First-principles data

[DFT-LDA] Mn6AlGaC2 (Fm-3m), spins ferromagnetic: net magnetic moment μ = 0.9 μB per atom
[DFT-LDA] PtNi3Ge2Si2 (Pm, #6): density of electronic states g(E) within roughly 0.2 eV on either side of the Fermi level = 0.297 states/eV per atom
[CHGNet 0.3.0 (machine-learned potential)] cubic perovskite CsPbBr3: ΔE relative to Pnma = 19.55 meV per atom
[DFT (PBE)] CuMn7C2 (P4/mmm, #123) (remark: doubtful: it includes the strain energy of another functional's geometry): heat of formation = 0.2 eV/atom
[r2SCAN meta-GGA] MgTaNbO6 (P-421m, #113), uniaxial strain ε = -1.6% along [001]: E_strained − E_unstrained = 3.115 meV per atom, stress along the uniaxial loading direction (positive for tension) = -5.531 GPa
[MACE-MPA-0 (machine-learned potential)] CoPtSi2 (Pmc21, #26), +2.25% biaxial strain in (001), no Poisson relaxation: E_strained − E_unstrained = 16.25 meV per atom, mean in-plane stress σ∥ (positive = tensile) = 8.085 GPa
[DFT (PBE)] wurtzite CdS (P63mc, #186), under 4 GPa: volume per atom = 24 Å³/atom; vs experiment: CdS (P63mc) at ambient pressure: volume = 25.12 Å³/atom (diffraction)
[DFT-LDA] BaScAg2Sb4 (P4mm): theoretical density = 7.389 g cm⁻³, average nearest-neighbor distance ⟨dNN⟩ = 2.958 angstrom, cell length a = 4.328 angstrom, lattice constant c = 10.62 angstrom, Sc-site bond length averaged over the 12 nearest neighbours = 3.154 angstrom
[DFT-LDA] CaMgPt3O8 (R3m, #160): theoretical direct band gap = 1.368 eV
[DFT (PBEsol)] ZrTiO4 (Cm), -1.2% biaxial strain in the (010) plane: maximum first-shell bond length around titanium = 2.135 angstrom, out-of-plane strain normal to (010) = 0.947 %
[HSE06@PBE] Sb3GaSe4Te2, free-standing 2D crystal (remark: doubtful: the k-points may have missed a band edge, or a crossing of bands): ionization potential (IP) = 5.4 eV
[r2SCAN meta-GGA] M-YTaO4 (remark: doubtful: it includes the strain energy of another functional's geometry): ΔE relative to P-4m2 = -236.0 meV per atom
[GFN1-xTB (tight binding)] CuAu-ordered GaInP2 (P-4m2): volume per atom = 24 Å³/atom
[DFT (PBEsol)] Fe8PtNi3 (P-3m1, #164), uniaxial strain ε = -1.5% along [0001]: volume per atom = 12 Å³/atom
[DFT (PBE)] hexagonal WO3 (P6/mmm): cell length a = 7.459 angstrom, lattice constant c = 3.834 angstrom, theoretical density = 6.251 g cm⁻³, average nearest-neighbor distance ⟨dNN⟩ = 1.919 angstrom, shortest bond length from O to its first coordination sphere = 1.917 angstrom, maximum first-shell bond length around oxygen = 1.920 angstrom; vs experiment: a = 7.298, c = 3.899 Å (powder, diffraction); WO3 (P21/c): density = 7.3 g/cm³
[r2SCAN meta-GGA] Hf3W3Zr2C4 (P3m1, #156): theoretical band gap = 0.0 eV
[DFT (PBEsol)] WMoSe4, free-standing 2D crystal (remark: without LO-TO splitting): highest phonon wavenumber at q = 0 (without LO–TO splitting) = 343 1/cm
[PET-OMat-S (machine-learned potential)] CaF2-type CoSi2, -1.5% equibiaxial strain in (001): E_strained − E_unstrained = 5.040 meV per atom, mean in-plane stress σ∥ (positive = tensile) = -3.947 GPa
[rigid-ion Morse (force field)] Mg3Zn2O5 (R-3m), -3% biaxial strain in the (0001) plane: volume per atom = 9 Å³/atom
[DFT (PBEsol)] MgAu2P (Cmcm, #63): isotropic aggregate VS = 1.496 km s⁻¹, Debye temperature ΘD from the average sound velocity = 191.8 K
[DFT (PBEsol)] ZnFeO2 (P4/mmm), on the lattice of CdFeO2: average nearest-neighbor distance ⟨dNN⟩ = 2.053 angstrom, Zn-site bond length averaged over the 8 nearest neighbours = 2.472 angstrom
[DFT (PBE)] NiFe (C2/m, #12), uniaxial strain ε = +1.6% along [001]: volume per atom = 11 Å³/atom; vs experiment: unstrained NiFe (P4/mmm): volume = 11.49 Å³/atom (diffraction)
[r2SCAN meta-GGA] MgCd3O4 (P3m1, #156): theoretical direct band gap = 0.547 eV
[DFT (PBEsol)] Zn5S2Se2Te (I-4m2, #119), uniaxial strain ε = +2% along [001] (remark: without LO-TO splitting): highest phonon wavenumber at q = 0 (without LO–TO splitting) = 303 1/cm
[PET-OMAD-S (machine-learned potential)] SnWTe4 (P2/m, #10) (remark: without LO-TO splitting): highest phonon wavenumber at q = 0 (without LO–TO splitting) = 178 1/cm
[PET-OMAD-S (machine-learned potential)] CaZrCd4Sb4 (P2/m, #10) (remark: doubtful: it relaxed to a cell whose proportions differ from the given one's by over 8%): volume per atom = 26 Å³/atom
[LDA+SOC] La3Tl (Pm-3m, #221), +1.5% equibiaxial strain in (001): density of electronic states g(E) within roughly 0.2 eV on either side of the Fermi level = 1.367 states/eV per atom
[DFT (PBEsol)] ZrO2 (Pca21, #29), -0.5% equibiaxial strain in (001) (remark: without LO-TO splitting): highest phonon wavenumber at q = 0 (without LO–TO splitting) = 718 1/cm; vs experiment: unstrained ZrO2 (monoclinic, P21/c): highest zone-centre phonon = 757 cm⁻¹ (highest Raman-active mode, Raman spectroscopy)
[DFT (PBEsol)] beta-LaSc3B4O12 (R32), -2% uniaxial strain along [1-100]: directionally averaged hole effective mass (harmonic mean) = 1.692 m₀, E_strained − E_unstrained = 1.744 meV per atom, stress along the uniaxial loading direction (positive for tension) = -2.652 GPa
[PBEsol+SOC] rock-salt TiC (Fm-3m): theoretical band gap = 0.0 eV
[GW (G0W0@LDA)] InGaAlP3 (P3m1, #156), +2% equibiaxial strain in (0001): theoretical band gap = 1.7 eV
[optB88-vdW] CuF2 (Pbca, #61), uniaxial strain ε = +1% along [100]: maximum site-projected spin moment = 0.612 μ_B; vs experiment: CuF2 (P21/c): ordered moment = 0.75 μB (for Cu, at 1.9 K, by neutron diffraction, on a powder)